Computed values

Within r²SCAN, rhombohedral Mg3Ir2In2 (R-3m, #166) is found to have a formation energy per atom of -0.4 eV/atom.
cubic Rb6MgCl8 (Fm-3m, #225) was studied in r²SCAN, where its formation energy per atom equals -2.2 eV/atom.
Within r²SCAN, orthorhombic MgScO(BO3) (Pnma, #62) is found to have a formation energy per atom of -3.2 eV/atom.
Rb3SeS2 (P-62m) was studied in r²SCAN+rVV10, where its formation energy per atom equals -1.1 eV/atom.
Within r²SCAN, orthorhombic beryllium aluminate (Pnma, #62) is found to have a formation energy per atom of -3.2 eV/atom. Experiment gives it a formation enthalpy of -2301.2 kJ/mol (orthorhombic, 298 K).
tetragonal In3Se4 (I-42m, #121) was studied in r²SCAN+rVV10, where its formation energy per atom equals -0.6 eV/atom.
Within r²SCAN+rVV10, Ag3TaSe4 (P-43m) is found to have a formation energy per atom of -0.4 eV/atom.
Within r²SCAN, fergusonite gadolinium niobate is found to have a formation energy per atom of -3.4 eV/atom.
Within r²SCAN, cubic PtSnS (P213, #198) is found to have a formation energy per atom of -0.7 eV/atom.
Sr3Ag4Sn4 (Immm) was studied in r²SCAN, where its formation energy per atom equals -0.5 eV/atom.
Within r²SCAN, rhombohedral La2Ni3Rh (R-3m, #166) is found to have a formation energy per atom of -0.4 eV/atom.
Within HSE06, orthorhombic ordered Hf0.5Ti0.5O2 (P21212, #18) is found to have a formation energy per atom of -3.4 eV/atom. Experimentally, HfTiO4 (orthorhombic alpha-PbO2 type, disordered, Pbcn) has a formation enthalpy of -2034 kJ/mol (powder, 298 K, oxide-melt solution calorimetry with tabulated oxide enthalpies).
rhombohedral V4C3H (R-3m, #166) was studied in r²SCAN, where its formation energy per atom equals -0.6 eV/atom.
Within HSE06, orthorhombic Sr3Fe2O5 (Immm, #71) is found to have a formation energy per atom of -2.3 eV/atom.
Within r²SCAN+rVV10, monoclinic tantalum triselenide (P21/m, #11) is found to have a formation energy per atom of -0.8 eV/atom.
Within r²SCAN, hexagonal Y3InN2 (P63/mmc, #194) is found to have a formation energy per atom of -1.5 eV/atom.
Within r²SCAN, La4N3H (R-3m) is found to have a formation energy per atom of -1.3 eV/atom.
triclinic AgBr2 (P-1, #2) was studied in r²SCAN+rVV10, where its formation energy per atom equals -0.3 eV/atom.
tetragonal BeCdGe2As4 (I-42m, #121) was studied in HSE06, where its formation energy per atom equals -0.1 eV/atom.
Within GGA-PBEsol, PbPd2O4 (I41/a) is found to have a formation energy per atom of -0.8 eV/atom.
triclinic Mn2Fe3Al4 (P1, #1) was studied in r²SCAN, where its formation energy per atom equals -0.2 eV/atom.
Within r²SCAN, Y3ThP4 (Cmmm) is found to have a formation energy per atom of -1.9 eV/atom.
Within r²SCAN, Pt (Im-3) is found to have a formation energy per atom of 0.1 eV/atom.
Within r²SCAN, orthorhombic Er3Cu2Ga3 (Cmcm, #63) is found to have a formation energy per atom of -0.6 eV/atom.